* Al2PAs [P3m1], +3% uniaxial strain along [0001]: DFT-PBEsol lowest zone-center optical phonon frequency (negative if imaginary) 87.43 cm⁻¹, mean clamped-ion dielectric constant 9.027, mean long-wavelength refractive index 3.005
* TaB2F8 [C2/m], at the lattice parameters of VB2F8: r2SCAN+D3(BJ) average DOS within approximately ±0.4 eV of the Fermi level 0.503 states/eV per atom
* Sc2ZnGeN4 [I-4]: PET-MAD-S 1.6 (machine-learned potential) (remark: without LO-TO splitting) highest phonon wavenumber at q = 0 (without LO–TO splitting) 696 cm⁻¹
* AlBN2 [Pmn2_1], -0.5% (001) biaxial strain: PET-MAD-S 1.6+D3(BJ) (machine-learned potential) strain energy per atom 0.747 meV atom⁻¹, average in-plane stress (σxx + σyy)/2 (tensile > 0) -3.051 GPa
* Zr2Ti2N3 [C2/m]: rSCAN average DOS within approximately ±0.2 eV of the Fermi level 0.365 states/eV per atom
* SnMgPAs [Cc]: PET-OMat-S (machine-learned potential) bulk elastic modulus 50 GPa
* AgBaGe3 [Fmm2]: vdW-DF-cx calculated bandgap energy 0.00 eV
* Al2Pt2CaMg [P-3m1]: DFT-PBEsol bulk resistivity at room temperature 14.3 uOhm cm
* Mo2CrTa3 [P4/mmm]: MS-B86bl E_form -0.10 eV/atom
* Ni2PdRuSi2 [P4mm]: MACE-MPA-0 (machine-learned potential) bulk elastic modulus 192 GPa
* Cu3ZrY2 [P-3m1]: PET-OMat-S (machine-learned potential) G_VRH 29.56 GPa, Young's modulus (Voigt–Reuss–Hill average) 78.98 GPa, c11 126.8 GPa, c12 59.97 GPa, c13 58.64 GPa, c33 115.1 GPa
* calcium hexafluorozirconate [R-3]: DFT-r2SCAN low-frequency dielectric constant 5.4
* YInSe3 [P3m1]: rev-vdW-DF2 cell volume per atom 28.8 Å3/atom
* Sn2PbS2Se [Cmc2_1]: PET-MAD-S 1.6 (machine-learned potential) lowest zone-center optical phonon frequency (negative if imaginary) 18.12 cm⁻¹
* LaBaS2F [P4/nmm], -1% (100) biaxial strain: DFT-PBEsol strain energy per atom 1.503 meV atom⁻¹, average in-plane stress (σxx + σyy)/2 (tensile > 0) -0.961 GPa
* barium triselenide [P-42_1m], at a pressure of 0.5 GPa: optB88-vdW calculated bandgap energy 1.02 eV; vs experiment: BaSe3 (P-421m) at ambient pressure: band gap = 1.6 eV (powder, optical absorption edge)
* HfIn2Pt2 [C2/m]: HSEsol calculated bandgap energy 0.00 eV
* Nb5Ni [Cmmm], at 20 GPa: DFT-PBEsol cell volume per atom 15.0 Å3/atom; vs experiment: Nb5Ni (Fd-3m) at ambient pressure: volume = 16.44 Å³/atom (diffraction)
* Zn3Cd [Pm-3m]: r2SCAN+rVV10+SOC average DOS within approximately ±0.2 eV of the Fermi level 0.303 states/eV per atom
* FeMgO4 [Pnc2]: PBEsol+DMFT maximum PM-phase persistent d-shell moment 2.029 Bohr magnetons, max. instantaneous d moment 2.549 Bohr magnetons
* Bi4Se2S [R-3m], at a pressure of 4.5 GPa: HISS average DOS within approximately ±0.2 eV of the Fermi level 0.054 states/eV per atom
* SnB2TiO6 [R-3]: DFT-PBEsol bulk elastic modulus 119 GPa
* ZnGa2SiO6 [P-3m1]: r2SCAN+D3(BJ) cell volume per atom 10.6 Å3/atom
* lithium aluminum selenide [I-42d], at the lattice parameters of LiAlS2: DFT-PBEsol low-frequency dielectric constant 7.2
* W2TiCN2 [Amm2]: DFT-PBEsol (remark: without LO-TO splitting) highest phonon wavenumber at q = 0 (without LO–TO splitting) 709 cm⁻¹
* HfLi4S4 [I-42m]: OFR2 reciprocal of the direction-averaged inverse hole effective mass 1.521 m_e
* AgAsSe2 [R3m]: DFT-PBEsol E_form -0.05 eV/atom; vs experiment: AgAsSe2 (phase not stated): formation enthalpy = -54.4 kJ/mol (298 K, EMF)
* calcium disulfide [Cmcm]: AFQMC E_coh per atom 4.066 eV/atom
* KNO2 [Imm2]: DFT-PBEsol cell volume per atom 18.5 Å3/atom; vs experiment: KNO2 (Cm): volume = 18.41 Å³/atom (diffraction)
* tetragonal perovskite potassium niobate, +2% axial strain in the [001] direction: HLE16 mean clamped-ion dielectric constant 5.247, mean long-wavelength refractive index 2.291, double refraction (ne − no) -0.423; vs experiment: unstrained KNbO3 (Amm2): electronic permittivity = 4.5 (single crystal, at 1060 nm, square of refractive index at 1.06 um), refractive index = 2.33 (at 633 nm); unstrained KNbO3 (orthorhombic, Amm2): size of the birefringence = 0.1323 (single crystal, at 1064 nm)
* Ni4Nb4SiGe3 [I4mm], -0.75% axial strain in the [110] direction: DFT-PBEsol average DOS within approximately ±0.4 eV of the Fermi level 0.713 states/eV per atom, strain energy per atom 0.373 meV atom⁻¹, uniaxial normal stress (compression negative) -1.298 GPa
* CoZn2MnSe4 [P-42m], +0.75% axial strain in the [001] direction: DFT-PBEsol (remark: doubtful) cell volume per atom 21.3 Å3/atom